DFT results

antiperovskite K3OBr was studied in r2SCAN, where its ε_∞ equals 2.71.

rhombohedral CsSbCl6 (cesium hexachloroantimonate) (R-3) was studied in r2SCAN+rVV10, where its total magnetic moment per atom equals 0.0 μB per atom.

orthorhombic GaPd2Sb (Pmn21) was studied in r2SCAN, where its energy width of the hyperbolic regime equals 0.00 eV, its CIELAB chroma equals 4, its color coordinate L* equals 84, its a* (CIE 1976 L*a*b*) equals 0.00, its CIE b* equals 4 and its lowest plasma energy E_p over electric-field directions equals 4.20 eV.

Within r2SCAN+rVV10, cubic Sc2CdSe4 (Fd-3m) is found to have a maximum eigenvalue of the hole effective-mass tensor of 0.71 m0, a VB1–VB2 splitting at the VBM of 0.00 eV, a minimum energy separation to the next conduction band for states near the CBM of 0.73 eV, a smallest separation ΔE_min to the next band for near-edge hole states of 0.00 eV and a max(⟨m_e*⟩, ⟨m_h*⟩) of 0.71 m0.

thiospinel Rh2CuS4 was studied in r2SCAN, where its volume equals 17 Å³/atom. Measurements on it find a volume of 16.76 Å³/atom (diffraction).

rhombohedral aluminum carbide was studied in r2SCAN+rVV10, averaged at 300 K, where its ⟨m_h*⟩ equals 1.85 m0.

tetragonal ZrAsTe (P4/nmm) was studied in r2SCAN+rVV10, where its formation energy per atom equals -1.0 eV atom⁻¹.

Within r2SCAN, orthorhombic AcLaO2Te (Cmcm) is found to have a volume of 24 Å³/atom.

rhombohedral TlCsGe2I6 (R3) was studied in r2SCAN+rVV10, averaged at 300 K, where its ⟨m_h*⟩ equals 0.17 m0.

Within r2SCAN, hexagonal Ni3Cs2S4 (P63/mmc) is found to have a formation energy per atom of -0.9 eV atom⁻¹.

Within r2SCAN, rhombohedral AgYS2 (R-3m) is found to have a formation energy per atom of -1.5 eV atom⁻¹.

tetragonal Sn2In2PtNi (P-4m2) was studied in r2SCAN, where its calculated band gap E_g equals 0.0 eV.

Within r2SCAN, orthorhombic BH (boron monohydride) (Fmmm) is found to have a ρ_calc of 1.36 g/cm³, a decomposition energy ΔE_d (compound minus competing phases) of 264 meV per atom, an atomization energy per atom of 4.10 eV atom⁻¹ and a DOS(E_F) of 0.07 per eV per atom.

VS3 (P21/m) was studied in r2SCAN, where its formation energy per atom equals -0.8 eV atom⁻¹.

Within HSE06, tetragonal BaAg2SiTe4 (I-42m) is found to have a calculated band gap E_g of 0.6 eV.

rhombohedral Sn2LiP2 (R-3m) was studied in linear response in PBEsol, where its electron-phonon coupling constant equals 0.59.

Within PBEsol, Ti2NH (P21/m) is found to have a resistivity of a square wire of width 8 nm at 300 K of 40.1 uOhm cm.

Within PBEsol, tetragonal Pd3Ti (I4/mmm) is found to have a ρ_calc of 10.52 g/cm³ and a DOS(E_F) of 0.27 per eV per atom.

Hf3Ta4Pd (P4/mmm) was studied in r2SCAN, where its ρ_calc equals 14.97 g/cm³, its atomization energy per atom equals 7.02 eV atom⁻¹ and its DOS(E_F) equals 1.09 per eV per atom.

rhombohedral CoCuGd2O6 (R-3) was studied in PBEsol, harmonic, where its minimum PBEsol ω_opt at Γ (< 0 if imaginary) equals 77 cm-1, its highest zone-centre vibrational frequency in PBEsol neglecting LO–TO splitting equals 618 cm-1, its min ω_ph(q) over cell-doubling q (PBEsol, < 0 if imaginary) equals 52 cm-1, its largest imaginary phonon frequency from PBEsol (shown as negative, 0 if none) equals 0 cm-1, its maximum phonon frequency (PBEsol) equals 626 cm-1 and its mean vibrational frequency calculated with the PBEsol functional equals 305 cm-1.

rhombohedral Na5Sb2 (R-3m) was studied in r2SCAN, where its maximum local moment m_max equals 0.19 Bohr magnetons, its μ_0M_s equals 0.04 T, its abs((N_↑ − N_↓)/(N_↑ + N_↓)) at E_F equals 41 % and its lowest energy among non-FM spin configurations, referenced to FM equals 3 meV per magnetic atom.

Within r2SCAN, rhombohedral PdLiH2 (R-3m) is found to have a ρ_calc of 5.68 g/cm³, an atomization energy per atom of 2.86 eV atom⁻¹ and a DOS(E_F) of 0.148 per eV per atom.

Within r2SCAN, Y4MgSi3 (P-31m) is found to have a volume of 24 Å³/atom.

Within r2SCAN, rhombohedral ZrNaS2 (R-3m) is found to have a volume of 20 Å³/atom.

Within r2SCAN, hexagonal Al11CuO17 (P63/mmc) is found to have an ε_∞ of 2.90, a frequency of the lowest-lying optical mode of 39 cm-1, a maximum zone-center phonon frequency with LO-TO splitting of 1231 cm-1 and a Pekar factor 1/ε_∞ − 1/ε_0 of 0.251.

tetragonal MoVH3 (P4/nmm) was studied in r2SCAN, where its total magnetic moment per atom equals 0.0 μB per atom.

cubic Pa3P4 (I-43d) was studied in PBEsol, at 300 K with vibrations, where its V(300 K) from PBEsol including phonons equals 19.74 Å³/atom. In experiments on it, the volume is 20.00 Å³/atom (diffraction).

tetragonal Ba2SeCl2 (I4/mmm) was studied in r2SCAN+rVV10, where its calculated band gap E_g equals 1.8 eV.

CdAs2O6 (P-31m) (temperature: 300) was studied in Boltzmann equation in PET-MAD, on a structure that the potential relaxed and DFT didn't, where its off-diagonal fraction κ_OD/κ_L at 300 K (phonon Boltzmann transport, MLFF) equals 3 %, its four-phonon scattering rate normalized to the total rate for heat-carrying phonons at 300 K (BTE with MLP force constants) equals 5 % and its thermal-conductivity-weighted median phonon mean free path at 300 K from the BTE with a machine-learning interatomic potential equals 27.9 nm.

hexagonal Hf2S (dihafnium sulfide) (P63/mmc) was studied in HSE06+D3, where its volume equals 19 Å³/atom.

Ti2MoRh (Fm-3m) was studied in r2SCAN, where its total magnetic moment per atom equals 0.0 μB per atom.

Within r2SCAN+rVV10, rhombohedral InScZn2S4 (R-3m) is found to have a total magnetic moment per atom of 0.0 μB per atom.